First-principles data

[DD-r²SCANH with spin-orbit coupling] Ba₇I₂F₁₂ (P3̄m1, No. 164): theoretical band gap = 5.46 eV
[HSE06] Li₅AlF₈ (P4₃32, No. 212): theoretical band gap = 10.23 eV
[r2SCAN] V₂CH₂ (C2/m, No. 12): theoretical band gap = 0.00 eV
[HSE06] Li₄BaCa₂Si₂N₆ (C2/m, No. 12): theoretical band gap = 3.20 eV
[r2SCAN] Pb₃CdRu₄O₁₄ (Pmna, No. 53): theoretical band gap = 0.00 eV
[HSE06] BeThN2 (P21/c): theoretical band gap = 3.33 eV
[r2SCAN] KAg2SbS4 (I-42m): theoretical band gap = 0.73 eV
[HSE06] orthorhombic As₂O₅: theoretical band gap = 3.94 eV
[r²SCAN+rVV10] Na4MoO4Te (P-42m): theoretical band gap = 2.51 eV
[r²SCAN+rVV10] Cs2HfCl6 (Fm-3m): theoretical band gap = 4.57 eV; vs experiment: optical gap 5.6 eV (powder, photoluminescence excitation maximum of the intrinsic 375 nm emission)
[HSE06] LiCuO₂ (C2/m, No. 12): theoretical band gap = 2.32 eV
[HSE06] TlNbO₃ (P4mm, No. 99): theoretical band gap = 2.06 eV